Measurements on Na2WO4 (Fd-3m) find a = 9.13 Å (298 K, diffraction). When Na2WO4 in Fd-3m is calculated with GGA-PBE, the volumetric mass density is 4.952 g cm⁻³, the mean NN distance is 1.978 Å, the lattice parameter a is 9.237 Å and the average bond length from W to its 4 closest atoms is 1.796 Å.